Calculated properties

Compound & Symmetry & Case & measured & Theory & Mean atomic volume [Å^3/atom] \\
\hline
L12 Pt$_3$In & - & - & volume 15.86 Å³/atom (diffraction) & PET-OMat-S (machine-learned potential) & 16.6 \\
Pb3 Se2 Sn2 Te3 & R3m & - & - & DFT-PBEsol & 30.4 \\
ordered Mg$_{0.5}$Zn$_{0.5}$Se & P$\bar{4}$m2 & - & - & PBEsol+D3(BJ) & 23.7 \\
Cu1 Pd2 Pt3 & P$\bar{3}$m1 & - & - & HISS & 14.5 \\
Mo1 Rh2 & Cmcm & - & - & DFT-r2SCAN & 14.2 \\
Ga1 S2 Sb3 Se2 Te2 & Cm & - & - & r²SCAN+D3(BJ) & 27.6 \\
B2 CoFe & Pm-3m & -1% biaxial strain in the (111) plane & unstrained CoFe (Pm-3m): volume 11.66 Å³/atom (diffraction) & PET-OMat-S (machine-learned potential) & 11.3 \\
C6 Hf2 Ta3 W1 & P$\bar{3}$m1 & - & - & DFT-PBEsol & 11.2 \\
Pb3 S3 Te1 Zn1 & R3m & - & - & DFT-HSE06 & 29.2 \\
alpha-GeSe & Pnma & - & volume 22.91 Å³/atom (diffraction) & vdW-DF-cx & 23.5 \\
CsHS & I4/m & - & - & SCAN0 & 25.8 \\
Ge4 Pb1 Si4 Sn3 & P1 & - & - & DFT-r2SCAN & 25.8 \\
Mg1 O1 & - & biaxial ε$_∥$ = +3.6%, (110) plane & unstrained Mg1 O1 (Fm-3m): volume 9.28 Å³/atom (77 K, diffraction) & PET-OMat-S (machine-learned potential) & 10.2 \\
Co1 Cu2 N1 Pd1 & P4/mmm & - & - & SCAN+rVV10 & 11.0 \\
CsCaP & P4/nmm & - & - & PET-OMat-S (machine-learned potential) & 35.5 \\
C1 N4 Si2 & Aea2 & uniaxially strained by -2.4% along [100] & - & DFT-r2SCAN & 12.9 \\
Mg1 N2 Zr1 & R$\bar{3}$m & biaxial ε$_∥$ = +2%, (0001) plane & - & MACE-MPA-0+D3(BJ) (machine-learned potential) & 11.7 \\
Au1 In2 Pt1 Ti2 & P$\bar{6}$m2 & - & - & DFT-r2SCAN & 17.9 \\
Au2 S3 Si1 & Cmc2$_1$ & - & - & r²SCAN+D3(BJ)-ATM & 22.7 \\
Ca4 In1 Zn1 & P4/mmm & - & - & DFT-PBEsol & 30.4 \\
ordered Sn$_{0.25}$Si$_{0.25}$Ge$_{0.5}$ & Pm & uniaxially strained by -1% along [010] & - & PET-OMAD-S (machine-learned potential) & 24.7 \\
Ta5 W1 & P$\bar{3}$m1 & external pressure of 8 GPa & - & DFT-PBEsol & 16.7 \\
Cd1 In1 Pd10 & C2/m & - & - & PET-OMAD-S (machine-learned potential) & 15.2 \\
ordered SnW$_{0.5}$Mo$_{0.5}$S$_4$ & P3m1 & - & - & r²SCAN+rVV10 & 20.3 \\